Calculated properties

Within r2SCAN-L, gamma′-Pt3Al (-1.6% equibiaxial strain in (110)) is found to have a theoretical energy gap of 0.00 eV.

Within LDA, Cu1 Sr2 (I4/mcm) is found to have an electronic DOS in a window of about ±0.2 eV centered on the Fermi energy of 0.858 states/eV per atom.

Within LAK, Hf1 Pd2 Si1 (P63/mmc) (same cell size and shape as HfPd2Al) is found to have an electronic DOS in a window of about ±0.2 eV centered on the Fermi energy of 0.624 states/eV per atom.

Ir3 Rh1 Ta2 Ti2 (Fmmm) was studied in MACE-MPA-0 (machine-learned potential), where its arithmetic mean of the Voigt and Reuss shear moduli equals 71.28 GPa, its aggregate Young's modulus Y (VRH) equals 193.1 GPa, its ν (Hill average) equals 0.354, its polycrystalline P-wave velocity equals 4.557 km s⁻¹, its transverse acoustic velocity vT in polycrystalline form equals 2.165 km s⁻¹ and its ΘD (elastic) equals 290.7 K.

Within PBEsol, Al2 Nb1 Ru3 (Cmmm) is found to have a bulk resistivity at room temperature of 9.4 μΩ·cm.

Within SOGGA11, As1 Pd1 Rh1 (P4/nmm) is found to have a bulk modulus B0 of 149 GPa.

Au2AlBSe4 (I-4) was studied in PET-MAD-S 1.6 (machine-learned potential) (remark: without LO-TO splitting), where its highest Γ-point phonon frequency equals 526 cm^-1.

Hf1 S1 Se1 (P-3m1) was studied in LDA, where its theoretical energy gap equals 0.32 eV.

Within HSE06+BSE, chalcopyrite MgSiN2 (I-42d) (+4.5% uniaxial strain along [110]) is found to have a n at 589 nm including e–h interaction of 2.153.

Within PBEsol, Na2O (Pnma) is found to have a heat of formation of -1.18 eV/atom. In the lab, Na2O (Fm-3m) shows a formation enthalpy of -414.22 kJ/mol (298.15 K).

Cd1 I4 Li2 (P-42m) (under biaxial strain of +2.4% in the (001) plane, other dimensions fixed) was studied in r2SCAN, where its lowest zone-centre optic mode frequency (negative when imaginary) equals 40.27 cm^-1, its average high-frequency dielectric constant equals 3.326, its n_avg (long-wavelength limit, mean over directions) equals 1.824 and its signed birefringence (nε − nω) equals 0.009.

Within DD-RSH-CAM+SOC, BaSnF6 (barium hexafluorostannate) (R-3m) (uniaxial ε_[11-20] = +2%, ε⊥ = 0) is found to have a theoretical smallest direct gap of 11.86 eV.

ScTi2PdN (I4/mcm) was studied in rSCAN, where its heat of formation equals -1.23 eV/atom.

Within r2SCAN+D3(BJ), SnGeSe4 (C2/m) (-1.5% biaxial strain in the (100) plane) is found to have an a of 13.97 Å, a lattice constant b of 3.661 Å, a lattice parameter c of 6.345 Å, a volumetric mass density of 5.809 g/cm³, an average nearest-neighbor distance ⟨dNN⟩ of 2.580 Å and a minimum first-shell distance around Se of 2.552 Å.

Cu1 Nb1 Ru2 (P4/mmm) was studied in LDA, where its theoretical energy gap equals 0.00 eV.

Within CHGNet 0.3.0 (machine-learned potential), Cr1 F6 Fe1 (R-3) (remark: not the ground state) is found to have a bulk modulus B0 of 36 GPa.

Within PBEsol, K1 Li1 Se1 (P4/nmm) (pressure: 3 GPa) is found to have a volume strain εV of -8.842 %.

Al2 Mo1 Nb1 (P4/mmm) (same cell size and shape as TiNbAl2) was studied in r2SCAN+rVV10, where its electronic DOS in a window of about ±0.2 eV centered on the Fermi energy equals 0.655 states/eV per atom, its intraband plasma frequency ωp (isotropic average) equals 6.585 eV, its ωp (basal plane) equals 6.763 eV, its Drude ħω_p (c-axis component) equals 6.213 eV, its orientationally averaged ρλ figure of merit equals 8.048 10⁻¹⁶ Ω m² and its ρλ perpendicular to the c-axis equals 7.348 10⁻¹⁶ Ω m².

Within vdW-DF-cx, B1 zinc(II) oxide ([111] axis strained uniaxially by -1%) is found to have a strain energy per atom of 0.819 meV/atom and a σ_uniaxial (tensile > 0) of -2.401 GPa.

Within HSE06, LaNbO4 (lanthanum orthoniobate) (I41/a) is found to have a mean atomic volume of 14.1 Å³/atom. When LaNbO4 (C2/c) is measured, the volume is 13.95 Å³/atom (diffraction).

Within HSEsol, In4 N1 P3 (R3m) (+2% equibiaxial strain in (0001)) is found to have a theoretical energy gap of 0.00 eV.

Hf1 Y1 Zr2 (P4/mmm) was studied in PET-OMat-S (machine-learned potential), where its arithmetic mean of the Voigt and Reuss shear moduli equals 29.87 GPa, its aggregate Young's modulus Y (VRH) equals 78.33 GPa, its C11 equals 100.2 GPa, its C12 equals 53.88 GPa, its C13 equals 54.58 GPa and its C33 equals 96.25 GPa.

Within WC, Fe1 Mn2 (C2/c) is found to have an electronic DOS in a window of about ±0.2 eV centered on the Fermi energy of 1.084 states/eV per atom.

As2 S1 Se2 (R-3m) (-3% equibiaxial strain in (0001)) was studied in LDA, where its strain energy per atom equals 17.54 meV/atom and its ⟨σ∥⟩ (tension positive) equals -4.681 GPa.

GeP2 (germanium diphosphide) (Pa-3) (pressure: 8 GPa) was studied in r2SCAN, where its a equals 5.814 Å, its volumetric mass density equals 4.549 g/cm³, its average nearest-neighbor distance ⟨dNN⟩ equals 2.224 Å, its minimum first-shell distance around Ge equals 2.454 Å, its longest center-to-vertex distance in the Ge coordination polyhedron equals 2.454 Å and its volume strain εV equals -7.525 %.

Within r2SCAN+D3(BJ), 2H-tantalum(IV) sulfide (P63/mmc) is found to have a lowest zone-centre optic mode frequency (negative when imaginary) of 25.61 cm^-1.

Within r2SCAN, Bi1 La1 O6 Sc2 (R3) (same cell size and shape as LaBiAl2O6) is found to have a lowest zone-centre optic mode frequency (negative when imaginary) of 63.14 cm^-1.

Within HSE06, Ag1 Cd2 Fe1 (P4/mmm) (remark: doubtful) is found to have a mean atomic volume of 18.2 Å³/atom.

Br1 Ca3 Cl5 (Amm2) was studied in MS2 (remark: doubtful), where its directional harmonic mean hole mass ⟨1/mh*⟩⁻¹ equals 3.304 m₀.

N6 Nb5 V1 (R32) was studied in PBEsol (remark: without LO-TO splitting), where its highest Γ-point phonon frequency equals 642 cm^-1.

Within PBEsol, Ti4NiAl (I422) is found to have a ρλ perpendicular to the c-axis of 21.07 10⁻¹⁶ Ω m², a ρλ figure of merit for c-axis transport of 9.298 10⁻¹⁶ Ω m², a ν (Hill average) of 0.434, a polycrystalline P-wave velocity of 5.582 km s⁻¹, a transverse acoustic velocity vT in polycrystalline form of 1.901 km s⁻¹ and a ΘD (elastic) of 258.1 K.

10H-carborundum (P3m1) (-0.5% equibiaxial strain in (10-10)) was studied in HSE06, where its theoretical smallest direct gap equals 4.106 eV. In experiments on unstrained SiC (cubic, F-43m), the smallest direct gap is 6.0 eV (300 K).